Calculated properties

[r2SCAN meta-GGA] calcium yttrium oxide (CaY2O4) in Cmcm, no. 63: E_form = -3.6 eV per atom
[DFT (PBEsol)] Eu2Ge2O7 in C2/m, no. 12: f → unoccupied band transition energy within Hubbard-I = 8.5 eV
[r2SCAN+U] sodium iron oxide (Na3Fe5O9) in C2/c, no. 15: atomic volume = 13 A^3/atom; vs experimental value: volume = 12.59 Å³/atom (diffraction)
[PBEsol against the same structure] lithium tin sulfide (Li4SnS4) in I-4, no. 82, compare: structure: PBEsol energy above the lower-energy polymorph reported for this attempt = 46 meV atom⁻¹